Cu2AuPS4 (I-42m, #121), (101) surface plane
functional: r²SCAN+rVV10
remark: perhaps lowered by a distortion
surface energy: 0.52 J/m²

KNb3O8 (potassium triniobate) (Cmmm, #65)
functional: r²SCAN
volume: 18.3 Å³ per atom
measured: KNb3O8 (Cmcm): volume = 14.91 Å³/atom (diffraction)

Bi7Se11 (R-3m)
functional: r²SCAN+rVV10
bulk modulus: 32 GPa

PdAl5F18 (P-1, #2)
functional: r²SCAN
bulk modulus: 49 GPa

Pt4Si (Cmmm), (010) surface
functional: r²SCAN
work function: 5.58 eV

Hf8Si8PSe3S4 (P4mm)
functional: r²SCAN
formation energy: -1.15 eV per atom

Ca3V2O8 (tricalcium divanadate) (C2/m, #12)
functional: HSE06
calculated least direct gap: 5.25 eV
measured: Ca3V2O8 (R3c): optical gap = 3.55 eV (powder, UV-vis diffuse reflectance onset)

BaPbO2 (P21/c, #14)
functional: HSE06
calculated least direct gap: 3.04 eV
calculated band gap with spin-orbit coupling: 2.80 eV

Ir2Be (P-3m1, #164)
functional: r²SCAN+rVV10
shear modulus: 128 GPa
Young's modulus: 336 GPa

Zr5Bi3 (P63/mcm, #193), (0001) surface plane
functional: r²SCAN+rVV10
work function: 3.39 eV

Sc2Se2S (R-3m)
functional: r²SCAN+rVV10
calculated band gap: 1.36 eV

Ba3CaLaFe5O13 (P4/mmm, #123)
functional: r²SCAN+U
formation energy: -2.48 eV per atom

HfS3 (hafnium trisulphide) (P21/m, #11)
functional: HSE06
calculated least direct gap: 2.03 eV
measured: HfS3 (monoclinic ZrSe3-type, P21/m): smallest direct gap = 2.3 eV (nanostructure, UV-vis-NIR absorption)

Cu3TaTe4 (copper tantalum telluride) (P-43m, #215), (100) surface plane
functional: r²SCAN
surface energy: 0.40 J/m²

KMg2(BF4)F4 (P21/m, #11)
functional: HSE06
calculated least direct gap: 8.97 eV

HfCo2 (P6/mmm, #191), no spin
functional: r²SCAN+rVV10
density: 11.79 g/cm³
cohesive energy: 5.53 eV/atom
states at Fermi level: 1.019 per eV per atom

Cu9O8(O2) (P-1), (100) surface
functional: r²SCAN+U+rVV10
work function: 6.72 eV

CaPbScTaO6 (R3, #146)
functional: r²SCAN
bulk modulus: 145 GPa

TiGeSb (P4/nmm, #129)
functional: r²SCAN
net magnetic moment: 0.00 μB per atom

Mn2Co3Ga (P-3m1, #164)
functional: r²SCAN
formation energy: -0.19 eV per atom

Zr4Ta4N11 (C2/m, #12)
functional: r²SCAN
volume: 13.9 Å³ per atom

MoS3 (molybdenum(VI) sulfide) (Ama2, #40)
functional: r²SCAN+rVV10
volume: 27.9 Å³ per atom

MoIrPt2 (C2/m)
functional: r²SCAN
net magnetic moment: 0.00 μB per atom

Cs2HfO3 (Cmcm, #63)
functional: r²SCAN
static permittivity that screens a point charge: 11.8